| crystal | space group | method | atomic volume [Å3/atom] | measured |
|---|---|---|---|---|
| AuI | P42/ncm | r²SCAN-L | 35.3 | volume 32.48 Å³/atom (diffraction) |
| L12 Pt$_3$Sc | - | r²SCAN+D3 | 15.5 | volume 15.45 Å³/atom (diffraction) |
| hexagonal AlNiY | P$\bar{6}$2m, #189 | PBE+D3 | 17.6 | - |
| marshite (copper(I) iodide) | - | B3LYP | 30.1 | volume 27.74 Å³/atom (diffraction) |
| B2 LaMg | Pm$\bar{3}$m, #221 | PBE | 31.2 | volume 31.05 Å³/atom (diffraction) |
| trigonal magnesium bismuthide | - | B3LYP | 28.9 | - |
| W | Im-3m | rVV10 | 16.5 | volume 15.85 Å³/atom (diffraction) |
| perovskite O$_3$TiY | Pnma, #62 | r²SCAN | 11.5 | volume 11.47 Å³/atom (127 K, diffraction) |